formula & space group & system & method & remark & EA [eV] & measured \\
\hline
monoclinic Sb$_{2}$S$_{3}$ & #12 & 2D sheet, layer number N = 1 & r²SCAN & - & 4.70 & - \\
trigonal Al$_{2}$GaP$_{2}$As & #156 & (11-20) surface plane, 5.9 Å thick layer & PBE+D3(BJ) & - & 5.13 & - \\
rhombohedral ordered InP$_{0.4}$As$_{0.6}$ & #160 & (11-20) surface plane, 8.6 Å thick layer & PBE+D3(BJ) & - & 3.85 & - \\
Ga3PAsSb & P3m1 & (11-20) surface, 6.1 Å film & PBE+D3(BJ) & - & 4.65 & - \\
corundum-type In$_{2}$O$_{3}$ & - & (0001) surface plane, 9.8 Å thick layer & rev-vdW-DF2 & - & 5.35 & In2O3 (Ia-3): electron affinity 4.5 eV \\
tetragonal HfSiO$_{4}$ & #113 & (100) surface plane, 9.0 Å thick layer & PBEsol & - & 3.13 & - \\
tetragonal ZrO$_{2}$ & - & (100) surface plane, 7.2 Å thick layer & HSE06@PBE & - & 1.71 & ZrO2 (phase not stated): electron affinity 2.4 eV \\
trigonal ordered Hg$_{0.5}$Zn$_{0.5}$Se & #156 & (11-20) surface plane, 6.2 Å thick layer & PBEsol & - & 4.22 & - \\
TaWCO & P3m1 & (11-20) surface, 6.1 Å film & PBE & - & 4.03 & - \\
zinc-blende ZnS & F-43m & (110) surface, 9.5 Å film & PBE+D3(BJ) & - & 3.54 & electron affinity 3.8 eV ((110) face, photoemission ionisation energy minus band gap) \\
orthorhombic ordered Ga$_{0.2}$Al$_{0.8}$Sb & #44 & (100) surface plane, 8.7 Å thick layer & r²SCAN & - & 4.12 & - \\
low cristobalite (SiO$_{2}$) & - & (001) surface plane, 5.3 Å thick layer & PBE+D3 & - & 3.89 & SiO2 (amorphous): electron affinity 0.9 eV (298 K) \\
monoclinic HfPt$_{2}$SSe$_{5}$ & #8 & 2D sheet, 2-layer slab & LDA & doubtful: the cells may differ in a second way, such as a distortion that only some of them made, so their differences needn't come from the stated change & 5.02 & - \\
orthorhombic PbGeSSe & #31 & (100) surface plane, 4.0 Å thick layer & revPBE & - & 3.38 & - \\
monoclinic ordered HfS$_{1.25}$Se$_{0.75}$ & #8 & 2D sheet, 2-layer slab & HSE06@PBE & - & 4.72 & - \\
tetragonal ordered Hf$_{0.5}$Ti$_{0.5}$O$_{2}$ & #109 & (110) surface plane, 9.4 Å thick layer & PBEsol+U & - & 4.45 & - \\
monoclinic ordered In$_{0.75}$Ga$_{0.25}$Se$_{0.75}$S$_{0.25}$ & #6 & 2D sheet, 2-layer slab & PBE+D3(BJ) & doubtful & 4.33 & - \\
diamond (C) & - & (111) surface plane, hydrogen-terminated film, 12.4 Å thick & PBE & - & 0.81 & - \\
monoclinic ordered Sb$_{2}$Se$_{0.5}$Te$_{2.5}$ & #8 & (010) surface plane, 8.5 Å thick layer & PBE+D3(BJ) & - & 3.93 & - \\
monoclinic ordered GeS$_{0.5}$Se$_{0.5}$ & #11 & 2D sheet, 4-layer slab & PBEsol & - & 3.76 & - \\
rhombohedral ordered InSe$_{0.5}$S$_{0.5}$ & #160 & 2D sheet, 2-layer slab & r2SCAN+D3(BJ) & doubtful & 4.68 & - \\
beta-Sn$_{3}$N$_{4}$ & - & (0001) surface plane, 5.2 Å thick layer & PBEsol & - & 5.66 & - \\
monoclinic ordered BiSbS$_{1.5}$TeSe$_{0.5}$ & #8 & 2D sheet, 2-layer slab & RPBE+D3 & doubtful & 4.06 & - \\
rhombohedral PbCdS$_{2}$ & #166 & (11-20) surface plane, 8.0 Å thick layer & PBE+D3 & - & 3.49 & - \\